{"formula": "Ru₅Pt₃", "sg": "C2, no. 5", "case": "substitutional gold on the platinum site (site 1 of 2), 16.7% Au doping", "xc": "GGA-PBEsol", "electronic density of states near the Fermi level (within about 0.4 eV) [states/eV per atom]": 1.045}
{"formula": "Nb5TeSeS2", "sg": "Cm", "xc": "GFN1-xTB (tight binding)", "theoretical VBM–CBM gap [eV]": 0.00}
{"formula": "wolframite InTaO4", "sg": "P2/c", "xc": "GGA-PBEsol", "formation energy per atom [eV per atom]": -2.44}
{"formula": "Mn₃Sn", "sg": "P6₃/mmc, no. 194", "xc": "DFT-LDA", "remark": "doubtful", "electronic density of states near the Fermi level (within about 0.2 eV) [states/eV per atom]": 1.154, "spin polarization around the Fermi energy [%]": 24.89}
{"formula": "(010)-oriented ordered Sn₀.₅Ge₀.₅O₂ surface", "sg": "Cmmm, no. 65", "case": "6.6 Å thick film", "xc": "GGA-PBEsol", "surface energy σ [J m⁻²]": 0.98}
{"formula": "germanium(IV) nitride", "sg": "I4̄3d, no. 220", "xc": "GGA-PBEsol", "compression modulus [GPa]": 188, "expt.": "Ge3N4 (γ, Fd-3m): bulk modulus 296 GPa"}
{"formula": "Sr₂Mg₃InAg₂", "sg": "I4mm, no. 107", "xc": "r2SCAN meta-GGA", "electronic density of states near the Fermi level (within about 0.4 eV) [states/eV per atom]": 0.505}
{"formula": "NbMoS4", "sg": "P-3m1", "case": "As substituting for S (site 2 of 4), 12.5% As", "xc": "GFN1-xTB (tight binding)", "remark": "doubtful: it relaxed to a cell whose proportions differ from the given one's by over 8%", "electronic density of states near the Fermi level (within about 0.4 eV) [states/eV per atom]": 0.650}
{"formula": "vanadium dioxide", "case": "(100) surface slab, t ≈ 9 Å, outermost O atoms replaced with S", "xc": "GGA-PBE", "E_vac − EF [eV]": 5.90}
{"formula": "ordered GeAs₀.₅P₀.₅", "case": "substitutional silicon on the arsenic site (site 3 of 3) in a sheet, 16.7% Si doping", "xc": "HSE03", "remark": "doubtful", "theoretical max. energy gap near EF [eV]": 0.942}
{"formula": "(112̄0)-oriented hexagonal lithium phosphide surface", "sg": "P6₃/mmc, no. 194", "case": "10.6 Å thick film", "xc": "GGA-PBE", "EA [eV]": 3.21}
{"formula": "Sb₄SSe₂Te₃", "sg": "Cm, no. 8", "case": "freestanding sheet, 3-layer stack", "xc": "PBE+D3(BJ)", "cleaving energy [J m⁻²]": 0.43}
{"formula": "ZrTiS2Se2", "sg": "P3m1", "case": "neutral S vacancy (next to 3 Ti), under -3% of biaxial strain in the (0001) plane, 24-atom cell", "xc": "PBE+D3(BJ)", "remark": "doubtful: the moment doesn't fit the electron count, so bands are partly filled on this k-mesh", "net spin magnetisation per cell [μ_B]": 1.009, "max. atomic spin moment ms [μ_B]": 0.256}
{"formula": "(010)-oriented BaAg₂SnS₄ surface", "sg": "I222, no. 23", "case": "3.6 Å thick film", "xc": "r2SCAN meta-GGA", "mean nearest-neighbor separation [angstrom]": 2.481, "slab thickness between the outermost nuclei [angstrom]": 2.497, "minimum nearest-neighbour distance [angstrom]": 2.375}
{"formula": "ordered SnS₁.₅Se₀.₅", "sg": "P3m1, no. 156", "case": "biaxially strained by +1% in the (0001) plane", "xc": "PBE+D3", "theoretical max. energy gap near EF [eV]": 0.700, "theoretical electronic gap between occupied and empty levels [eV]": 0.700}
{"formula": "PbSn₃O₄", "sg": "P4mm, no. 99", "xc": "HSE06@PBE", "theoretical VBM–CBM gap [eV]": 0.69}
{"formula": "(100)-oriented Al₂GaAs₃ surface", "sg": "I4̄m2, no. 119", "case": "4.0 Å thick film", "xc": "HSE06 hybrid DFT", "VBM depth below vacuum [eV]": 5.97}
{"formula": "w-aluminum nitride", "case": "neutral vacancy on the aluminum sublattice, biaxial ε∥ = -0.5% on (0001), 36 atoms/cell", "xc": "GGA-PBEsol", "net spin magnetisation per cell [μ_B]": 3.001, "max. atomic spin moment ms [μ_B]": 0.415}
{"formula": "MnZnF₂Cl₂", "sg": "Cmmm, no. 65", "xc": "GGA-PBEsol", "remark": "doubtful", "hole eff. mass (directional harmonic avg.) [m0]": 1.708}
{"formula": "alpha-quartz BeF2", "sg": "P3121", "case": "O substituting for F, 16.7% O", "xc": "DFT-LDA", "net spin magnetisation per cell [μ_B]": 1, "max. atomic spin moment ms [μ_B]": 0.514}
{"formula": "ordered Mg₀.₅Hg₀.₅S", "sg": "R3m, no. 160", "xc": "GGA-PBE", "theoretical max. energy gap near EF [eV]": 0.728, "theoretical electronic gap between occupied and empty levels [eV]": 0.728}
{"formula": "InAlAsSb", "sg": "R3m", "case": "(11-20) surface, 6.5 Å film", "xc": "GGA-PBEsol", "mean nearest-neighbor separation [angstrom]": 2.545, "slab thickness between the outermost nuclei [angstrom]": 4.897, "minimum nearest-neighbour distance [angstrom]": 2.426}
{"formula": "huebnerite manganese(II) tungstate", "xc": "GGA-PBEsol", "unit-cell parameter a [angstrom]": 4.734, "cell parameter along the b axis [angstrom]": 5.713, "cell length c [angstrom]": 4.983, "mass density [g/cm³]": 7.465, "mean nearest-neighbor separation [angstrom]": 1.897, "β (conventional cell) [°]": 91.16, "expt.": "a = 4.823, b = 5.753, c = 4.992 Å (monoclinic wolframite, 1.5 K, diffraction, on the paper's own axes), density 7.228 g/cm³ (huebnerite (wolframite type), 298 K, X-ray density, X-ray diffraction)"}
{"formula": "IrPd2NiGe2", "sg": "P-4m2", "case": "(001) surface, 12.7 Å film", "xc": "optB88-vdW", "E_vac − EF [eV]": 4.80}
{"formula": "InTaS₂Se₂", "sg": "Pm, no. 6", "case": "freestanding sheet, 1 layer thick", "xc": "PBE+D3(BJ)", "remark": "doubtful", "VBM depth below vacuum [eV]": 5.58}
{"formula": "TlGaSSe", "case": "neutral vacancy on the selenium sublattice in a sheet, 36-atom simulation cell", "xc": "HSE06@PBE", "remark": "doubtful", "EA [eV]": 4.56}
{"formula": "PbSnO₂", "sg": "I4̄m2, no. 119", "case": "freestanding sheet, 2-layer stack", "xc": "rVV10", "mean nearest-neighbor separation [angstrom]": 2.269, "distance between the outermost atomic planes [angstrom]": 7.551, "average layer spacing d_avg [angstrom]": 5.069}
{"formula": "PbVSe3", "sg": "P63/mmc", "xc": "GGA-PBE", "formation energy per atom [eV per atom]": -0.42}
{"formula": "CoCuFe₄O₈", "sg": "F4̄3m, no. 216", "xc": "GGA-PBE", "magnetic moment [μB per atom]": 0.57, "expt.": "Cu0.5Co0.5Fe2O4 (alloy, spinel, Fd-3m): saturation moment per atom 0.34207 μB (powder, 298 K, room-temperature value, SQUID magnetometry)"}
{"formula": "(001)-oriented MnP-type platinum silicide surface", "case": "5.9 Å thick film", "xc": "GGA-PBEsol", "electronic density of states near the Fermi level (within about 0.2 eV) [states/eV per atom]": 0.528}
{"formula": "Ti2AlN", "sg": "P63/mmc", "case": "neutral C interstitial, 32-atom cell", "xc": "GGA-PBE", "maximum atomic displacement in the host lattice [angstrom]": 0.179}
{"formula": "(010)-oriented Bi₂Sb₂S₃Te₃ surface", "sg": "Cm, no. 8", "case": "4.1 Å thick film", "xc": "GGA-PBEsol", "EA [eV]": 3.58}